Computed values

r2SCANh run on NaBO2 (space group R-3c, No. 167) finished: lattice constant a = 11.833 Å, lattice constant c = 6.340 Å [observed: a = 11.925, c = 6.439 Å (X-ray diffraction)]
rVV10 run on Li2In2GeS6 (space group Cc, No. 9) finished: lattice constant a = 12.343 Å, lattice constant b = 7.113 Å, lattice constant c = 12.327 Å, cell angle β = 110.57 degrees [observed: a = 12.165, b = 7.084, c = 12.131 Å (single crystal, 296 K, single-crystal diffraction, on the paper's own axes)]
rVV10 run on MoSi2-type OsAl2 finished: lattice constant a = 3.199 Å, lattice constant c = 8.367 Å [observed: a = 3.162, c = 8.302 Å (MoSi2 type)]
LDA run on Fe2B2O5 (space group P-1) finished: lattice constant a = 3.003 Å, lattice constant b = 6.399 Å, lattice constant c = 8.715 Å, cell angle α = 102.37 degrees, cell angle β = 88.17 degrees, cell angle γ = 94.53 degrees [observed: a = 3.231, b = 6.157, c = 9.355 Å (single crystal, single-crystal diffraction, on the paper's own axes)]
PBEsol run on Y3Sc2Al3O12 (space group Ia-3d, No. 230) finished: lattice constant a = 12.290 Å [observed: a = 12.271 Å (diffraction)]
SCAN run on orthorhombic SrPbO3 finished: lattice constant a = 6.020 Å, lattice constant b = 8.339 Å, lattice constant c = 5.863 Å [observed: a = 5.951 Å (powder X-ray diffraction, on the paper's own axes)]
r2SCAN+D3 run on zircon (ZrSiO4) finished: lattice constant a = 6.607 Å, lattice constant c = 5.980 Å [observed: a = 6.604, c = 5.979 Å (zircon, 298 K, X-ray diffraction)]
MS2 run on Ni2TaAl (space group Fm-3m) finished: lattice constant a = 5.918 Å [observed: a = 5.949 Å (Cu2MnAl type)]
revTPSS run on CsBi3Se5 (space group Pnma) finished: lattice constant a = 23.077 Å, lattice constant b = 4.168 Å, lattice constant c = 12.433 Å [observed: a = 22.74, b = 4.171, c = 12.472 Å (293 K, diffraction, on the paper's own axes)]
rev-vdW-DF2 run on K3Ta2AsSe11 (space group Cc) finished: lattice constant a = 14.892 Å, lattice constant b = 12.915 Å, lattice constant c = 9.889 Å, cell angle β = 99.99 degrees
RPBE run on K4Nb2S11 (space group Pca2_1, No. 29) finished: lattice constant a = 13.976 Å, lattice constant b = 7.824 Å, lattice constant c = 19.119 Å [observed: a = 13.107, b = 7.471, c = 17.966 Å (293 K, diffraction, on the paper's own axes)]
rev-vdW-DF2 run on Cr5Ge3 (space group I4/mcm, No. 140) finished: lattice constant a = 9.279 Å, lattice constant c = 4.687 Å [observed: a = 9.413, c = 4.78 Å (Cr5Si3 type)]
vdW-DF-cx run on antifluorite Na2Te finished: lattice constant a = 7.321 Å [observed: a = 7.32 Å (CaF2 type)]
r2SCAN+rVV10 run on Li2ZrF6 (space group P-31m, No. 162) finished: lattice constant a = 4.921 Å, lattice constant c = 4.624 Å [observed: a = 4.97, c = 4.66 Å]
optB86b-vdW run on EuIrGe3 (space group I4mm, No. 107) finished: lattice constant a = 4.429 Å, lattice constant c = 10.034 Å [observed: a = 4.43, c = 10.041 Å (tetragonal BaNiSn3-type, powder XRD)]
rev-vdW-DF2 run on 1T-CrTe2 finished: lattice constant a = 3.803 Å, lattice constant c = 6.069 Å [observed: a = 3.788, c = 6.103 Å (powder X-ray diffraction)]
rVV10 run on C15 GdFe2 (space group Fd-3m) finished: lattice constant a = 7.305 Å [observed: a = 7.43 Å (MgCu2 type, powder, X-ray diffraction)]
rev-vdW-DF2 run on filled skutterudite PrFe4P12 finished: lattice constant a = 7.806 Å [observed: a = 7.815 Å (filled skutterudite)]
r2SCAN run on Mg2Pb (space group Fm-3m) finished: lattice constant a = 6.833 Å [observed: a = 6.85 Å (antifluorite)]
optB86b-vdW run on δ-AuSn (space group P6_3/mmc, No. 194) finished: lattice constant a = 4.365 Å, lattice constant c = 5.633 Å [observed: a = 4.323, c = 5.523 Å (NiAs (B8) type, powder, X-ray diffraction)]
r2SCANh run on cubic double perovskite Ba2MgWO6 finished: lattice constant a = 8.095 Å [observed: a = 8.112 Å (diffraction)]
optB88-vdW run on hcp Tl finished: lattice constant a = 3.561 Å, lattice constant c = 5.604 Å [observed: a = 3.456, c = 5.531 Å (alpha, hcp, 293 K)]
PBE run on AsI3 (space group R-3) (remark: it relaxed far from the starting structure) finished: lattice constant a = 7.309 Å, lattice constant c = 22.645 Å [observed: a = 7.193, c = 21.372 Å]
LAK run on tetragonal LaC2 (space group I4/mmm) finished: lattice constant a = 4.007 Å, lattice constant c = 6.625 Å [observed: a = 3.94, c = 6.572 Å (body-centred tetragonal)]